compound & space group & system & experiment & functional & remark & result \\
\hline
hexagonal rubidium antimonide & P6$_{3}$/mmc & [1$\bar{1}$00] axis strained uniaxially by -3% & - & DFT (PBEsol) & without LO-TO splitting & top optical phonon 99 cm⁻¹ \\
Sr$_{2}$GeTiO$_{6}$ & P$\bar{3}$m1 & - & - & SevenNet-l3i5 (machine-learned potential) & without LO-TO splitting & top optical phonon 674 cm⁻¹ \\
SbBP$_{2}$ & P$\bar{4}$m2 & - & - & DFT (r2SCAN) & - & density of states within about 0.2 eV of the Fermi level 0.303 states/eV per atom; mean Fermi velocity 8.143 10⁵ m/s \\
CdS & P63mc & - & CdS (wurtzite, zincblende): hole mass = 0.8 m_e (300 K) & DFT (r2SCAN) & - & hole mass (harmonic mean over directions) 0.379 m_e \\
TiHfPb$_{2}$O$_{6}$ & P4mm & - & - & DFT (PBE) & doubtful & mean electron mass 0.88 electron masses \\
Cu3Au-type Pd$_{3}$Sn & - & - & - & DFT (PBEsol) & - & shear modulus (Hill average) 66.54 GPa; Young's modulus (Hill average) 177.7 GPa; elastic constant C11 243.9 GPa; elastic constant C12 147.1 GPa; elastic constant C44 82.31 GPa; Poisson's ratio (Hill average) 0.335 \\
ZnPd$_{2}$Ti & P4/mmm & - & - & RPBE & - & density of states within about 0.2 eV of the Fermi level 0.978 states/eV per atom; mean Fermi velocity 2.576 10⁵ m/s \\
Ni$_{3}$Fe$_{3}$Si$_{2}$ & Pmmm & (100) biaxial strain, ε = +1% & - & DFT (PBE) & - & longest distance from Fe to its first shell of neighbours 2.588 Å; strain normal to the (100) plane -1.510 % \\
rock-salt titanium carbide & Fm$\bar{3}$m & - & bulk modulus = 242 GPa (cubic, polycrystal, 293 K) & GFN1-xTB (tight binding) & - & bulk modulus 273 GPa \\
MoWO$_{6}$ & P4/mmm & - & - & PET-OMat-S (machine-learned potential) & without LO-TO splitting & top optical phonon 910 cm⁻¹ \\
Cr$_{2}$Se$_{2}$Te & R3m & - & - & MACE-MPA-0 (machine-learned potential) & doubtful: it includes the strain energy of another functional's geometry & energy of formation -0.35 eV per atom \\
Ru$_{6}$MoW & P$\bar{6}$m2 & - & - & MACE-MPA-0 (machine-learned potential) & - & lowest optical phonon at the zone centre (negative if imaginary) 99.15 cm⁻¹ \\
Pt$_{2}$GeSi & P2$_{1}$/m & - & - & optB88-vdW & doubtful: it includes the strain energy of another functional's geometry & energy of formation -0.51 eV per atom \\
GeSi$_{3}$O$_{8}$ & C2 & +1.6% (001) biaxial strain, out-of-plane dimension fixed & - & WC & - & hole mass (harmonic mean over directions) 2.299 m_e \\
SnO2 & P42/nmc & - & SnO2 (P42/mnm): band gap = 3.5 eV (approximate) & DFT (r2SCAN) & - & theoretical band gap 1.59 eV \\
GeSi$_{2}$ & Imma & under 4.5 GPa & - & GFN1-xTB (tight binding) & without LO-TO splitting & top optical phonon 482 cm⁻¹ \\
delafossite CuLaO$_{2}$ & R$\bar{3}$m & +1.5% (0001) biaxial strain, out-of-plane dimension fixed & - & MACE-MPA-0 (machine-learned potential) & - & energy relative to the unstrained cell 5.554 meV/atom; mean in-plane stress, positive in tension 3.144 GPa \\
AlNiTi & Amm2 & uniaxially strained by +3% along [010], zero transverse strain & - & PET-OMat-S (machine-learned potential) & - & energy relative to the unstrained cell 8.736 meV/atom; uniaxial stress, positive in tension 6.415 GPa \\
Cu$_{6}$Ni$_{2}$Pt$_{3}$Co & Pmm2 & (100) biaxial strain, ε = +2.4% & - & EAM (force field) & - & energy relative to the unstrained cell 9.772 meV/atom; mean in-plane stress, positive in tension 5.392 GPa \\
CaCdBr4 & P2/m & - & - & PET-OMat-S+D3(BJ) (machine-learned potential) & - & volume 30.5 Å³ per atom \\
NaBiTeSe & P3m1 & P3m1 order with 17% unlike pairs & - & DFT (PBE) & - & energy relative to the P3m1 order with 33% unlike pairs 1.836 meV/atom \\
FeSc$_{3}$C$_{4}$ & Immm & - & - & DFT (PBEsol) & - & net moment 0.07 μB per atom \\
VNiAs$_{2}$ & Pmn2$_{1}$ & [100] axis strained uniaxially by +1.6% & - & DFT (PBEsol) & - & net moment 0.22 μB per atom \\
NiAgSiO$_{4}$ & P2$_{1}$2$_{1}$2$_{1}$ & - & - & PBE+U & - & energy of formation -1.76 eV per atom \\
ZrBaGe$_{2}$ & Pmn2$_{1}$ & [010] axis strained uniaxially by -1% & - & DFT-LDA & - & density of states within about 0.2 eV of the Fermi level 0.618 states/eV per atom; energy relative to the unstrained cell 0.812 meV/atom; uniaxial stress, positive in tension -0.983 GPa \\
copper(II) selenide & Fm$\bar{3}$m & - & - & rVV10 & - & density of states within about 0.2 eV of the Fermi level 0.505 states/eV per atom; mean Fermi velocity 8.412 10⁵ m/s \\
Mo$_{3}$TaS$_{8}$ & Imm2 & uniaxially strained by +1% along [001], zero transverse strain & - & PBE+D3(BJ) & - & energy relative to the unstrained cell 1.031 meV/atom; uniaxial stress, positive in tension 2.136 GPa \\
Ga$_{2}$SbAsSe$_{3}$Te$_{3}$ & - & 2D sheet & - & HSE06@PBE & doubtful & ionization potential 5.57 eV \\
sodium manganese dioxide & P2/c & (010) biaxial strain, ε = -2.4% & unstrained NaMnO2 (C2/m): ordered moment = 2.92 μB (for Mn, neutron powder diffraction) & DFT (PBEsol) & - & largest spin moment on one atom 3.400 μB; energy relative to the unstrained cell 9.408 meV/atom; mean in-plane stress, positive in tension -5.819 GPa \\
Al$_{3}$YLa$_{2}$O$_{9}$ & Cmmm & - & - & DFT (PBE) & - & theoretical smallest direct gap 3.498 eV \\
B2 nitinol & Pm$\bar{3}$m & - & - & DFT (PBE) & - & density of states within about 0.2 eV of the Fermi level 1.414 states/eV per atom; mean Fermi velocity 3.348 10⁵ m/s \\
CaZn3O4 & Pmm2 & - & - & MACE-MPA-0+D3(BJ) (machine-learned potential) & - & shear modulus (Hill average) 26.09 GPa; Young's modulus (Hill average) 72.58 GPa; highest zone-centre vibration of the computed cell 516.0 cm⁻¹; energy relative to the I-42m order 11.61 meV/atom; Poisson's ratio (Hill average) 0.391; longitudinal speed of sound in a polycrystal 5.570 km/s \\